## TiIr2 (Cmmm)
DFT-r2SCAN results
volume per atom: 14.5 Å³ per atom

## CoIrGeSi₃ (R3m)
r2SCAN-L results
volume per atom: 14.6 Å³ per atom

## La₅AgSe₈ (I4̄)
DFT-HSE06 results
volume per atom: 26.3 Å³ per atom

## Sc₄ZrCd₅ (P4/mmm)
TM results
remark: doubtful: the cell isn't fully relaxed
volume per atom: 21.4 Å³ per atom

## A15 V₃Sn, -3.6% uniaxial strain along [111]
PET-MAD-S 1.6 (machine-learned potential) results
volume per atom: 14.9 Å³ per atom
experimental value: unstrained V3Sn (Pm-3n): volume 15.35 Å³/atom (diffraction)

## tantalum(V) fluoride (TaF₅) (P4/n)
r2SCAN+D3(BJ) results
volume per atom: 13.2 Å³ per atom
experimental value: TaF5 (C2/m): volume 14.23 Å³/atom (diffraction)

## BaLaTi₂O₆ (P4/mmm)
MACE-MPA-0 (machine-learned potential) results
volume per atom: 12.8 Å³ per atom

## Ga₂Al₄P₅As (Cm)
DFT-PBEsol results
volume per atom: 20.7 Å³ per atom

## IrCu₃ (C2/m)
DFT-PBEsol results
volume per atom: 12.2 Å³ per atom

## Ca₂PdIrIn (Pmmn), Pmmn order with 0% unlike pairs
DFT-PBEsol results
volume per atom: 22.0 Å³ per atom

## Cd₅HgS₅Te (P3m1), at 8 GPa
Stillinger-Weber (force field) results
volume per atom: 23.5 Å³ per atom

## SnGe2SiO8 (Cmmm), +1.6% uniaxial strain along [010]
DFT-r2SCAN results
volume per atom: 9.7 Å³ per atom

## SrCaAu4Sn4 (P4mm)
DFT-PBEsol results
volume per atom: 24.1 Å³ per atom

## Mg₅TeSe₄ (Immm), -1% biaxial strain in the (100) plane
DFT-HSE06 results
volume per atom: 21.1 Å³ per atom

## Ba₃OS₂ (P3̄m1), P-3m1 order with 33% unlike pairs
SevenNet-l3i5 (machine-learned potential) results
volume per atom: 29.2 Å³ per atom

## HI3 (P21/m)
rev-vdW-DF2 results
volume per atom: 37.1 Å³ per atom

## Co₄Ga₃Pb (P4/mmm)
DFT-PBEsol results
volume per atom: 12.9 Å³ per atom

## silicon(IV) oxide (SiO₂) (P1)
TM results
volume per atom: 17.0 Å³ per atom
experimental value: volume 14.74 Å³/atom (diffraction)

## disodium carbonate (Na₂CO₃) (P6₃/mmc), -0.5% biaxial strain in the (0001) plane
DFT-HSE06 results
volume per atom: 12.3 Å³ per atom
experimental value: unstrained Na2CO3 (C2/m): volume 11.39 Å³/atom (110 K, diffraction)

## La6Sn3O2 (I4/mmm), +0.8% biaxial strain in the (001) plane
DFT-r2SCAN results
volume per atom: 29.5 Å³ per atom

## TiPd (P4/nmm)
DFT-PBEsol results
volume per atom: 15.3 Å³ per atom
experimental value: TiPd (Pm-3m): volume 16.08 Å³/atom (diffraction)

## TiPdS2 (P-6m2)
DFT-r2SCAN results
volume per atom: 18.0 Å³ per atom

## rock-salt yttrium(III) nitride, -1% biaxial strain in the (111) plane
DFT (LDA) results
volume per atom: 13.8 Å³ per atom
experimental value: unstrained YN (Fm-3m): volume 14.65 Å³/atom (diffraction)

## Ca2LaPt2PdGa3 (Amm2), at 3 GPa
PET-MAD-S 1.6 (machine-learned potential) results
volume per atom: 19.7 Å³ per atom